Simulation summary

DFT (PBEsol) run on kagome LuMn6Sn6 in P6/mmm, no spin (remark: doubtful) finished: N(E) within ~0.4 eV of EF = 1.679 states/eV per atom
PET-OMAD-S (machine-learned potential) run on TaNbSe3 in P2_1/m, ε = +3% along [010], all other strain components zero finished: E(ε) − E(0) = 6.796 meV per atom, uniaxial stress (tension positive) = 3.684 GPa
DFT (PBE) run on Al3InN4 in Pm-3m, at 6 GPa finished: average ε∞ = 5.828
SCAN run on bütschliite K2CaC2O6, under biaxial strain of -0.5% in the (0001) plane finished: mean atomic volume = 13.5 Å3/atom; vs experiment: unstrained K2CaC2O6 (R-3m): volume 13.83 Å³/atom (diffraction)
DFT (PBEsol) run on GaAlPAs in Pmm2, under biaxial strain of +0.5% in the (001) plane finished: softest optical mode frequency at q = 0 (negative if unstable) = 59.13 cm⁻¹, average ε∞ = 10.54, orientationally averaged refractive index in the long-wavelength limit = 3.246
DFT (PBEsol) run on AgCuAl2 in P-6m2, under biaxial strain of -1.5% in the (0001) plane finished: computed E_gap = 0.00 eV
PET-OMat-S+D3(BJ) (machine-learned potential) run on Ti2Sn2S7Se in P3m1, +0.8% [1-100] uniaxial strain finished: mean atomic volume = 21.2 Å3/atom
rev-vdW-DF2 run on TaNbAl10 in P312, under biaxial strain of +0.75% in the (0001) plane (remark: doubtful) finished: N(E) within ~0.4 eV of EF = 0.482 states/eV per atom
DFT (PBEsol) run on zinc-blende AlAs in F-43m, +1.6% biaxial (110) strain at constant perpendicular cell length (remark: doubtful) finished: electron effective mass = 0.32 m₀; vs experiment: unstrained AlAs (F-43m): electron mass 0.71 m_e (low temperature)
DFT (PBE) run on WS2, sheet, +0.8% uniaxial strain in its plane, at right angles to a shortest lattice vector finished: EA = 3.93 eV
DFT (PBEsol) run on Sc2O3 in R-3c, -3% uniaxial strain along [1-100] finished: length of lattice vector a = 5.208 Å, c = 14.26 Å, crystal density = 4.020 g/cm³, mean NN distance = 2.038 Å, shortest Sc–neighbor distance in the first coordination shell = 2.038 Å, longest Sc bond length in the first coordination shell = 2.193 Å; vs experiment: unstrained Sc2O3 (cubic, Ia-3): density 3.91 g/cm³ (single crystal)
DFT (PBEsol) run on CuAl4 in Ccce, in the unit cell of PtAl4 finished: mean NN distance = 2.505 Å, mean Cu-site bond distance (CN = 8) = 2.519 Å
rev-vdW-DF2 run on α-SnS in Pnma finished: computed smallest direct gap = 1.054 eV; vs experiment: smallest direct gap 1.3 eV (orthorhombic, bulk)
rev-vdW-DF2 run on Na2TiMoO6 in R3, -3% biaxial strain in the (0001) plane finished: computed E_gap = 2.12 eV
DFT (r2SCAN) run on TaSe2, sheet, -1.2% biaxial strain in its plane finished: N(E) within ~0.2 eV of EF = 0.762 states/eV per atom, E(ε) − E(0) = 5.171 meV per atom, avg. in-plane σ2D (tension > 0) = -1.831 N/m
DFT (PBE) run on IrWO5 in Amm2, under biaxial strain of +1.6% in the (001) plane finished: net magnetic moment μ = 0.00 μB/atom